First-principles data

trigonal Ho₂CF₂ [P3̄m1] by DFT-r2SCAN (remark: 4f moments left out) -> net magnetic moment 0.00 μB per atom
LaNiF7 [P21] by r2SCAN+U -> volume 14.1 Å³ per atom
K2SrBr3Cl [Pmc21], Br vacancy by the study of a defect in DD-RSH-CAM (on r2SCAN's structures) -> defect's acceptor level by DD-RSH-CAM, above the valence-band top 6.88 eV, defect's deepest level by DD-RSH-CAM, from the nearer band edge 1.67 eV, anion vacancy's donor level below the conduction-band bottom, by DD-RSH-CAM 1.67 eV
trigonal Ba₅Nb₄O₁₅ [P3̄m1] by DFT-r2SCAN -> volume 14.4 Å³ per atom [experiment: volume = 14.28 Å³/atom (298 K, diffraction)]